MgSiO3 in C2/m, +2% biaxial strain in the (001) plane
functional: PBE0@PBE
theoretical electronic band gap: 6.99 eV
experiment: unstrained MgSiO3 (enstatite, Pbca): band gap = 8.8 eV (300 K, normal-incidence specular reflectance)

GeTe, sheet
functional: HSE06
theoretical electronic band gap: 1.16 eV

Al2Co in No. 15, lattice fixed to that of CoIn2
functional: PBE
theoretical electronic band gap: 0.00 eV

AsLuO6Pb2 in No. 123, at 10 GPa
functional: r2SCAN+D3(BJ)
theoretical electronic band gap: 0.00 eV

CuIn2 in No. 225, -0.8% uniaxial deformation along [001]
functional: PBEsol
theoretical electronic band gap: 0.00 eV

ordered TaW0.5Mo0.5Se4 in No. 25, +3.6% biaxial strain parallel to (010), zero out-of-plane strain
functional: PBE+D3(BJ)
theoretical electronic band gap: 0.00 eV

GeSbScTe4 in No. 66
functional: PBE
theoretical electronic band gap: 0.00 eV

Ag5NiSn2 in No. 25, +2.4% strain along [001], no Poisson relaxation
functional: RPBE
theoretical electronic band gap: 0.00 eV

Tl3NbSe4 in I-43m, +1% biaxial strain in the (110) plane
functional: PBE
theoretical electronic band gap: 2.07 eV

Cl6Rb2SbTl in No. 225
functional: HSE06
theoretical electronic band gap: 1.76 eV

O6PbZnZr2 in No. 123
functional: r²SCAN
theoretical electronic band gap: 0.58 eV

Ca2O6PbTi in No. 225
functional: PBE
theoretical electronic band gap: 1.93 eV

MgSe2Sn in No. 99
functional: HSE06@PBE
theoretical electronic band gap: 0.85 eV

VYZr2 in No. 156, lattice fixed to that of YHfZr2
functional: r²SCAN
theoretical electronic band gap: 0.00 eV

zinc-blende Si0.5Ge0.5
functional: PBEsol0
theoretical electronic band gap: 1.71 eV
experiment: Si0.5Ge0.5 (alloy, amorphous): optical gap = 1.43 eV (film, hydrogenated a-Si,Ge:H, about 50 at.% Ge, magnetron sputtered, Tauc plot)

LaNaO6Sn2 in No. 12
functional: HSE06@PBE
theoretical electronic band gap: 3.89 eV

GeSb2Te4, free-standing 2D crystal
functional: r²SCAN
theoretical electronic band gap: 0.54 eV

N3TaW2 in No. 190
functional: PBE
theoretical electronic band gap: 0.00 eV

O6Si2Zr in No. 21, -3% strain along [010], no Poisson relaxation
functional: HSE06@PBE
theoretical electronic band gap: 6.82 eV

CaO4Zn3 in No. 160, -3.6% uniaxial deformation along [11-20]
functional: PBE
theoretical electronic band gap: 1.09 eV

La2FeAlO6 in R-3, +3% biaxial strain in the (0001) plane, other dimensions held
functional: vdW-DF-cx
theoretical electronic band gap: 0.33 eV

CdCl2 in No. 166, -1% uniaxial deformation along [11-20]
functional: PBE+D3(BJ)
theoretical electronic band gap: 3.45 eV
experiment: unstrained CdCl2 (R-3m): band gap = 6.4 eV (single crystal, near-normal-incidence reflectance)

Cd2MgS3 in No. 186
functional: HSE06@PBE
theoretical electronic band gap: 2.57 eV

HfS2Se2Sn in No. 10, +3% biaxial strain parallel to (100)
functional: HSE06
theoretical electronic band gap: 0.00 eV

cubic CsI3Sn in No. 221, -1.6% biaxial strain parallel to (111)
functional: PBE
theoretical electronic band gap: 0.43 eV

CaZn2As2 in P-3m1
functional: B3LYP
theoretical electronic band gap: 1.52 eV

RuIr2Co in C2/m, +1.6% biaxial strain in the (001) plane
functional: BLYP
theoretical electronic band gap: 0.00 eV

BiO6Pb2Ta in No. 148
functional: PBE0@PBE
theoretical electronic band gap: 3.59 eV

ordered Cd0.5Zn0.5Te in No. 160, at 1 GPa
functional: PBE0@PBE
theoretical electronic band gap: 2.12 eV

hexagonal WC in P-6m2, -0.5% biaxial strain in the (0001) plane
functional: PBEsol
theoretical electronic band gap: 0.00 eV
experiment: unstrained WC (P-6m2): band gap = 0 eV (a metal, no gap)

zinc-blende GaN
functional: GW (G0W0 from PBE)
theoretical electronic band gap: 2.74 eV
experiment: band gap = 3.3 eV (cubic)

TlCl in Fm-3m, +2.25% uniaxial strain along [001], other dimensions held
functional: HSE06@PBE
theoretical electronic band gap: 3.37 eV
experiment: unstrained TlCl (Pm-3m): band gap = 3.2 eV (single crystal, luminescence excitation spectra)